{"compound": "Sr2TiRuO6", "space_group": "P4/mmm", "system": "+3% biaxial strain in the (001) plane", "method": "optB88-vdW", "volume [Å³ per atom]": 13}
{"compound": "TaW", "space_group": "P4/nmm", "method": "PET-OMAD-S (machine-learned potential)", "volume [Å³ per atom]": 17}
{"compound": "ThB6", "space_group": "Pm-3m", "system": "-0.8% biaxial strain in the (001) plane", "method": "MACE-MPA-0 (machine-learned potential)", "volume [Å³ per atom]": 10, "measured": "unstrained ThB6 (Pm-3m): volume 9.80 Å³/atom (diffraction)"}
{"compound": "ScAgBr4", "space_group": "P2/m", "method": "PET-OMat-S+D3(BJ) (machine-learned potential)", "volume [Å³ per atom]": 28}
{"compound": "Li2NbBiSe6", "space_group": "R-3", "system": "at 6 GPa", "method": "GGA-PBEsol", "volume [Å³ per atom]": 20}
{"compound": "ordered Sn0.1Si0.4Ge0.5", "space_group": "I-4m2", "method": "GGA-PBE", "volume [Å³ per atom]": 23}
{"compound": "rhombohedral barium metatitanate", "space_group": "R3m", "system": "+4.5% biaxial strain in the (0001) plane", "method": "PET-MAD-S 1.6+D3(BJ) (machine-learned potential)", "volume [Å³ per atom]": 14, "measured": "unstrained BaTiO3 (R3m): volume 12.84 Å³/atom (diffraction)"}
{"compound": "BaAl2ZrO6", "space_group": "R32", "method": "MACE-MPA-0+D3(BJ) (machine-learned potential)", "volume [Å³ per atom]": 11}
{"compound": "CdZnSSe", "space_group": "P3m1", "system": "+1.2% uniaxial strain along [0001]", "method": "GGA-PBEsol", "volume [Å³ per atom]": 23}
{"compound": "Bi2FeAlO6", "space_group": "R3", "method": "GGA-PBE", "remark": "not the ground state", "volume [Å³ per atom]": 12}
{"compound": "galena (PbS)", "space_group": "Fm-3m", "method": "GGA-PBE", "volume [Å³ per atom]": 27, "measured": "volume 25.98 Å³/atom (200 K, diffraction)"}
{"compound": "K2ZrWO6", "space_group": "P4/mmm", "system": "-0.8% biaxial strain in the (100) plane", "method": "GGA-PBE", "volume [Å³ per atom]": 13}
{"compound": "TaC", "space_group": "P63mc", "system": "started as P63mc (form 1)", "method": "GGA-PBEsol", "volume [Å³ per atom]": 14, "measured": "TaC (Fm-3m): volume 11.04 Å³/atom (diffraction)"}
{"compound": "TiLuSc2O6", "space_group": "R32", "method": "GGA-PBE", "volume [Å³ per atom]": 12}
{"compound": "EuBaHfTiO6", "space_group": "F-43m", "method": "GGA-PBE", "volume [Å³ per atom]": 13}
{"compound": "cubic BaZrO3", "space_group": "Pm-3m", "system": "-1.5% biaxial strain in the (001) plane", "method": "RPBE", "volume [Å³ per atom]": 15, "measured": "unstrained BaZrO3 (Pm-3m): volume 14.73 Å³/atom (diffraction)"}